Simulation summary

GaInN2 (space group Cm) by PBE → average distance from the In site to its 4 nearest neighbors 2.153 angstrom
Ni2Ag3Cu2Ga (space group Pmmm), at 12 GPa by PBE → cell volume per atom 13.1 Å³ per atom
GeSi$_2$N$_4$ (space group P2$_1$/m), under biaxial strain of +1.6% in the (001) plane by GFN1-xTB (tight binding) → cell volume per atom 12.1 Å³ per atom
TiSnCa$_2$O$_6$ (space group Pmm2) by PBE → cell volume per atom 13.1 Å³ per atom
BaPbTiSnO6 (space group P42/mmc), -2.4% uniaxial strain along [001], other dimensions held by PBE → average electron effective mass 1.06 mₑ
TiSnSe$_4$, 2D sheet by RPBE+SOC → electronic DOS in a window of about ±0.2 eV centered on the Fermi energy 0.201 states/eV per atom
Al$_4$P$_3$As (space group Amm2) by PBE → arithmetic mean of the Voigt and Reuss shear moduli 45.25 GPa, Young's modulus (Voigt–Reuss–Hill average) 113.9 GPa, Poisson's ratio (Voigt–Reuss–Hill average) 0.259, estimated Vickers hardness (empirical correlation) 6.832 GPa, aggregate compressional wave velocity V$_P$ 7.225 km s⁻¹
Zn$_3$P$_2$ (space group Ia$\bar{3}$), at a pressure of 20 GPa by PBEsol → cell volume per atom 15.1 Å³ per atom; vs experiment: Zn3P2 (P42/nmc) at ambient pressure: volume 18.59 Å³/atom (diffraction)
tetragonal TaRbO$_3$ by PBE → density 7.540 g/cm^3, ⟨d$_{NN}$⟩ 2.131 angstrom, lattice parameter a 4.041 angstrom, c-axis lattice parameter 4.240 angstrom, smallest separation between any tantalum atom and another atom 1.869 angstrom
Sn$_5$GeSi$_4$ (space group R3m), under biaxial strain of -2% in the (11$\bar{2}$0) plane by PBEsol → calculated band-gap energy 0.00 eV
VCoCa$_2$O$_6$ (space group Cm) by r2SCAN → largest on-site spin moment 0.000 μB
InBNP (space group P3m1) by MACE-MPA-0 (machine-learned potential) → incompressibility 76 GPa
TaTi (space group P$\bar{6}$m2) by PBEsol → E$_f$ 0.16 eV/atom
Zr$_2$HfN$_3$ (space group C2/c) by SevenNet-l3i5 (machine-learned potential) → E$_f$ -1.75 eV/atom
chalcopyrite InCuSe$_2$, uniaxial [110] strain of +0.8% by AM05 → calculated band-gap energy 0.00 eV; vs experiment: unstrained InCuSe2 (I-42d): band gap 1.04 eV (298 K)
Pb$_2$CO$_3$Br$_2$ (space group P4/mbm) by r2SCAN → cell volume per atom 20.0 Å³ per atom; vs experiment: volume 19.67 Å³/atom (diffraction)
SiP$_2$O$_7$ (space group P6$_3$/m), under biaxial strain of -1% in the (0001) plane by PBEsol → lattice parameter a 4.692 angstrom, c-axis lattice parameter 12.09 angstrom, density 2.912 g/cm^3, ⟨d$_{NN}$⟩ 1.549 angstrom, shortest O–X distance (X in the first shell) 1.520 angstrom, first-shell O bond distance (max.) 1.569 angstrom; vs experiment: unstrained SiP2O7 (AIII, monoclinic, P21/c): density 3.046 g/cm³ (single crystal, X-ray density, X-ray diffraction)
TiHfGe$_2$ (space group R$\bar{3}$m) by PET-OMAD-S (machine-learned potential) → elastic stiffness c44 90.93 GPa, Poisson's ratio (Voigt–Reuss–Hill average) 0.302, aggregate compressional wave velocity V$_P$ 4.645 km s⁻¹, transverse wave speed c$_T$ in a polycrystalline solid 2.473 km s⁻¹, Debye temperature (elastic) 314.0 K
rock salt TiN (space group Fm$\bar{3}$m), under biaxial strain of +3% in the (110) plane by PET-OMAD-S (machine-learned potential) → lowest Γ-point phonon frequency excluding acoustic modes (imaginary reported as negative) 444.9 cm⁻¹
TiPbO$_3$ (space group Amm2) by PBE → lowest Γ-point phonon frequency excluding acoustic modes (imaginary reported as negative) 61.37 cm⁻¹
Zn$_2$MgBe$_2$O$_5$ (space group Cm) by GLLB-SC → calculated band-gap energy 4.55 eV
ZrHf$_3$Ba$_4$S$_{12}$ (space group P$\bar{1}$), uniaxial [001] strain of -3% by PET-OMat-S+D3(BJ) (machine-learned potential) → cell volume per atom 24.0 Å³ per atom
CaZrAs2 (space group R-3m) by LDA → cell volume per atom 21.6 Å³ per atom
Ti$_2$LaNaO$_6$ (space group P4/mmm), uniaxial [110] strain of -1.6% by PET-OMAD-S+D3(BJ) (machine-learned potential) → cell volume per atom 11.3 Å³ per atom
ScGe$_2$SbS$_5$, 2D sheet, under an in-plane biaxial strain of +1% by PBE → ⟨d$_{NN}$⟩ 2.656 angstrom, separation of the outermost nuclei along the surface normal 12.36 angstrom, shortest Sc–X distance (X in the first shell) 2.504 angstrom, first-shell Sc bond distance (max.) 2.800 angstrom
VOCl, 2D sheet, under an in-plane biaxial strain of +1.2% by LDA → workfunction 5.43 eV
Pb2Nb2O7 (space group Fd-3m), -2.4% biaxial strain in the (001) plane, other dimensions held by PBE (remark: doubtful) → reciprocal of the direction-averaged inverse hole effective mass 1.582 mₑ, elastic strain energy 19.25 meV per atom
SnSb$_2$Te$_4$ (space group I$\bar{4}$m2) by B3LYP → calculated band-gap energy 0.00 eV
beta-MoSi$_2$ (space group P6$_2$22), under biaxial strain of +2% in the (0001) plane by PBE (remark: without LO-TO splitting) → ω$_{max}$(Γ) 406 cm⁻¹; vs experiment: unstrained MoSi2 (I4/mmm): highest zone-centre phonon 440 cm⁻¹ (Raman scattering)
Al$_3$Ir (space group Pm$\bar{3}$m) by PET-MAD-S 1.6 (machine-learned potential) → arithmetic mean of the Voigt and Reuss shear moduli 61.31 GPa, Young's modulus (Voigt–Reuss–Hill average) 161.4 GPa, elastic stiffness c11 234.9 GPa, elastic stiffness c12 101.7 GPa, elastic stiffness c44 58.02 GPa, Poisson's ratio (Voigt–Reuss–Hill average) 0.316
GaInNSb (space group P3m1), under biaxial strain of -1% in the (0001) plane by r2SCAN → electronic DOS in a window of about ±0.2 eV centered on the Fermi energy 0.199 states/eV per atom
Al$_2$SeS, 2D sheet by HSE06@PBE → calculated direct band gap 3.467 eV